DFT results

## GaRh$_{2}$As in Pmc2$_{1}$, orthorhombic
r2SCAN results
cell volume per atom: 15.3 Å3/atom

## Cu4Sb4Se3STe4 in Pm, -2% biaxial strain in the (001) plane
MACE-MPA-0+D3(BJ) (machine-learned potential) results
cell volume per atom: 24.0 Å3/atom

## alpha-Ti in P63/mmc
PBEsol results
cell volume per atom: 16.6 Å3/atom
experimental value: volume = 17.66 Å³/atom (diffraction)

## Si$_{6}$CSn$_{4}$Ge in P1, triclinic, at a pressure of 4 GPa
PET-OMAD-S (machine-learned potential) results
cell volume per atom: 21.1 Å3/atom

## SnHf$_{2}$S$_{5}$Se in P3m1, trigonal
LDA results
cell volume per atom: 21.4 Å3/atom

## NbOBrI$_{2}$ in C2/m, monoclinic, (010) biaxial strain, ε = +0.5%
rev-vdW-DF2 results
cell volume per atom: 29.4 Å3/atom

## Mg3HgZn4Se8 in P3m1, -3% biaxial strain in the (0001) plane
PBEsol results
cell volume per atom: 23.7 Å3/atom

## TaHf$_{2}$VSi$_{4}$ in Pmmm, orthorhombic, at a pressure of 12 GPa
r2SCAN results
cell volume per atom: 14.7 Å3/atom